Computed values

| formula | space group | case | functional | remark | result | measured |
|---|---|---|---|---|---|---|
| CO2 | Pnma | - | MACE-MPA-0+D3(BJ) (machine-learned potential) | doubtful: it relaxed to a cell whose proportions differ from the given one's by over 8% | cell volume per atom 18.0 Å3/atom | CO2 (Pa-3): volume 14.82 Å³/atom (150 K, diffraction) |
| Mn3Pt | No. 194 | - | PBEsol | - | DOS within ~0.2 eV of EF 0.563 states/eV per atom | - |
| VAg4 | No. 12 | - | HSE06 | doubtful: it includes the strain energy of another functional's geometry | ΔEf 0.10 eV per atom | - |
| Zn5CrNi2O8 | No. 123 | - | PBEsol | - | ΔEf -1.15 eV per atom | - |
| Au2ZnSnS4 | No. 112 | - | MACE-MPA-0 (machine-learned potential) | - | ΔEf -0.24 eV per atom | - |
| FeRh4AuGa2 | No. 123 | +3% biaxial strain parallel to (001), zero out-of-plane strain | LDA | - | DOS within ~0.2 eV of EF 0.747 states/eV per atom; spin polarization around the Fermi energy -1.69 %; largest on-site spin moment 3.092 μB; MAE per atom (> 0 for easy axis) 0.078 meV per atom; K_MCA (> 0 for an easy axis) 0.876 MJ/m³; orbital magnetic moment of the most magnetic element 0.076 μB | - |
| Mg2Zn5O7 | Imm2 | Imm2 order with 48% unlike pairs | rigid-ion Morse (force field) | - | total energy minus that of the Imm2 configuration in which 29% of pairs are unlike -0.348 meV per atom | - |
| ZrNiSi | No. 62 | - | PBEsol | doubtful: the average over energy may be far from the value at the Fermi level itself, and can even change the other way | DOS within ~0.4 eV of EF 0.481 states/eV per atom | - |
| ZrIrSi | No. 189 | - | PET-OMAD-S (machine-learned potential) | - | ΔEf -1.13 eV per atom | - |
| GeH3BCl5NSi | No. 11 | at a pressure of 2 GPa | r2SCAN+D3(BJ) | - | electron effective mass 2.27 mₑ | - |
| BaPb2Ta2O8 | No. 160 | - | LAK | doubtful: it includes the strain energy of another functional's geometry | ΔEf -2.67 eV per atom | - |
| P2O2Se | I4/mmm | - | vdW-DF-cx | - | cell volume per atom 12.8 Å3/atom | - |
| Al4Se4TeS | No. 25 | (100) plane strained biaxially by -3% | r2SCAN | - | E(ε) − E(0) 11.32 meV per atom; half-trace of the in-plane stress tensor (compression negative) -2.204 GPa | - |
| SrCu2O2 | No. 141 | +2.25% strain applied along the [110] axis | HSE06 | - | electron effective mass 0.37 mₑ | - |
| B2 CuSc | No. 221 | - | LDA | without LO-TO splitting | ω_max(Γ) 197 cm⁻¹ | - |
| Ni7Al2 | No. 164 | - | EAM (force field) | - | cell volume per atom 12.2 Å3/atom | - |